{"formula": "CuCl2 (cupric chloride)", "sg": "Pnnm, #58", "case": "-1% isotropic strain within the (010) plane", "xc": "rev-vdW-DF2", "net magnetization [μB per atom]": 0.30}
{"formula": "zircon-type ScPO4", "sg": "I41/amd", "case": "-0.75% uniaxial strain along [110]", "xc": "DFT-r2SCAN", "theoretical band-gap energy [eV]": 5.31, "experimental value": "unstrained ScPO4 (I41/amd): optical gap = 7.5 eV (powder, exciton peak in VUV luminescence excitation spectrum)"}
{"formula": "Al3In2N3Sb2", "sg": "Cm", "xc": "DFT-PBEsol", "average of the 4 shortest interatomic distances from the N site [Å]": 2.095}
{"formula": "PbHgTe2", "sg": "R3m, #160", "xc": "r2SCAN+D3(BJ)", "me* [m₀]": 0.28}
{"formula": "Fe4CoPd", "sg": "Pm, #6", "xc": "DFT-PBEsol", "atomic volume [Å3/atom]": 11.8}
{"formula": "Y2GaAs3", "sg": "P-6m2, #187", "xc": "DFT-PBEsol", "E_form [eV/atom]": -0.86}
{"formula": "InGaAl4As6", "sg": "C222, #21", "case": "+1.2% isotropic strain within the (001) plane", "xc": "DFT-r2SCAN", "largest In–ligand distance in the first coordination shell [Å]": 2.618, "strain component in the direction normal to (001) [%]": -1.167}
{"formula": "CoPd2Au2Cu", "sg": "Pm, #6", "case": "+1% isotropic strain within the (001) plane", "xc": "DFT-PBEsol", "electronic density of states near the Fermi level (within about 0.2 eV) [states/eV per atom]": 1.002, "degree of spin polarisation around EF [%]": -65.22, "largest local magnetic moment (spin contribution) [Bohr magnetons]": 2.008}
{"formula": "LaNi4Au", "sg": "P-6m2, #187", "xc": "optB88-vdW", "electronic density of states near the Fermi level (within about 0.2 eV) [states/eV per atom]": 0.965, "degree of spin polarisation around EF [%]": -42.49, "largest local magnetic moment (spin contribution) [Bohr magnetons]": 0.254}
{"formula": "ordered Ga0.5Al0.5P", "sg": "R3m, #160", "xc": "GLLB-SC", "directional harmonic mean hole mass ⟨1/mh*⟩⁻¹ [m₀]": 0.294}
{"formula": "LaPdGa6", "sg": "P4/mmm, #123", "xc": "DFT-PBE", "E_form [eV/atom]": -0.53}
{"formula": "MnFe3Ni3Co", "sg": "Pmm2", "xc": "DFT-PBEsol", "theoretical band-gap energy [eV]": 0.00}
{"formula": "ordered Cd0.5Hg0.25Zn0.25Te", "sg": "P3m1, #156", "case": "P3m1-type order, 30% pairs of dissimilar atoms", "xc": "DFT-r2SCAN", "me* [m₀]": 0.06}
{"formula": "alpha-LiSiNO", "case": "-1.2% axial strain in the [010] direction", "xc": "DFT-PBE", "cell parameter a [Å]": 5.246, "length of lattice vector b [Å]": 6.334, "lattice parameter c [Å]": 4.797, "mass density [g/cm3]": 2.710, "average nearest-neighbour interatomic distance [Å]": 1.722, "shortest N–neighbor distance in the first coordination shell [Å]": 1.764, "experimental value": "LiSiNO (Pca21): a = 5.199, b = 6.389, c = 4.74 Å (on the paper's own axes)"}
{"formula": "VPtTe4", "sg": "P2/m, #10", "xc": "PBE+D3(BJ)", "electronic density of states near the Fermi level (within about 0.2 eV) [states/eV per atom]": 0.586, "degree of spin polarisation around EF [%]": 45.51, "largest local magnetic moment (spin contribution) [Bohr magnetons]": 1.612}
{"formula": "TaNbO5", "sg": "P2/m", "case": "-1.2% biaxial strain in the (001) plane", "xc": "DFT-PBEsol", "remark": "doubtful", "directional harmonic mean hole mass ⟨1/mh*⟩⁻¹ [m₀]": 4.513}
{"formula": "Re3Mn3In2C2", "sg": "P4mm", "case": "-0.5% biaxial strain in the (110) plane", "xc": "DFT-PBEsol", "remark": "not the ground state", "strain component in the direction normal to (110) [%]": 0.615}
{"formula": "ScAlO3", "sg": "I4/mcm", "xc": "DFT (LDA)", "theoretical lowest direct band-gap energy E_dir [eV]": 2.665}
{"formula": "ordered W0.75Mo0.25Se1.5Te0.5", "sg": "P3m1, #156", "case": "+1.5% equibiaxial strain in (0001), other strain components zero", "xc": "GLLB-SC", "directional harmonic mean hole mass ⟨1/mh*⟩⁻¹ [m₀]": 0.929}
{"formula": "Ta2NbSi6", "sg": "C222", "case": "-3% biaxial strain in the (001) plane", "xc": "DFT (LDA)", "electronic density of states near the Fermi level (within about 0.2 eV) [states/eV per atom]": 0.410}
{"formula": "PbSO4 (lead sulphate)", "case": "2D slab", "xc": "revPBE", "ionization potential [eV]": 6.97}
{"formula": "ordered Ti0.5Zr0.5S2", "sg": "P-3m1, #164", "case": "+2.4% isotropic strain within the (0001) plane", "xc": "DFT (LDA)", "strain-induced change in total energy [meV per atom]": 11.62, "average in-plane stress (σxx + σyy)/2 (tensile > 0) [GPa]": 3.903}
{"formula": "CoAgAl5", "sg": "Cm, #8", "xc": "DFT-PBEsol", "atomic volume [Å3/atom]": 14.9}
{"formula": "NaLuTi2O6", "sg": "Amm2, #38", "xc": "DFT-PBEsol", "directional harmonic mean hole mass ⟨1/mh*⟩⁻¹ [m₀]": 1.598}